First-principles data

Compound  Space group  System  Method  Remark  Result  experiment
rock-salt YN  Fm-3m  (001) surface, 4.9 Å film  HSE06@PBE  -  electron affinity 1.84 eV  -
GeSb2Te4  -  ultrathin sheet  HSE06  -  calculated widest gap near the Fermi level 0.552 eV; calculated gap between filled and empty levels 0.552 eV  -
CdZn4S3Se2  Cm  -  Stillinger-Weber (force field)  -  volume 22.0 Å³ per atom  -
cinnabar HgTe(10-10) surface  -  film thickness 6.8 Å  PBE  doubtful  calculated smallest direct gap 0.766 eV  bulk HgTe (F-43m): band gap = 0 eV (a semimetal, at an unstated temperature)
TaW2  -  (10-10) surface slab, thickness ≈ 8 Å, indexed as {211} in the underlying cubic cell  PBE  -  work function 4.26 eV  -
ordered Zn0.75Cd0.25As2  C222  Cd_Zn⁰ (site 2 of 2), 24-atom cell, μi = μi(pure element)  PBE+D3(BJ)  doubtful: it includes the strain energy of another functional's geometry  formation energy 0.11 eV  -
InGa2P3  P63mc  Ga_P⁰ (next to 4 Ga), periodic cell with 36 atoms  PBEsol  -  calculated widest gap near the Fermi level 0.257 eV; calculated gap between filled and empty levels 0.000 eV  -
HfZrCN  R3m  V_C⁰, periodic cell with 28 atoms  r2SCAN  -  density of states within about 0.4 eV of the Fermi level 0.254 states/eV per atom  -
PbSiC2(11-20) surface  P3m1  film thickness 3.4 Å  PBE  -  ionization potential 4.82 eV  -
Co2GeSi  P21  (001) surface, 13.5 Å film  PBEsol  -  mean distance to the nearest neighbour 2.296 Å; distance between the film's outermost nuclei 12.81 Å; shortest distance between two atoms 2.205 Å  -
ZrTi5N6  C2/m  V_N⁰ (next to 5 Ti and 1 Zr), 36-atom cell, μi = μi(pure element)  MACE-MPA-0 (machine-learned potential)  -  formation energy 2.52 eV  -
Ti  -  (0001) surface slab, thickness of about 9 Å, with substitution of the outermost Ti by Ta  WC  -  density of states within about 0.2 eV of the Fermi level 1.790 states/eV per atom  -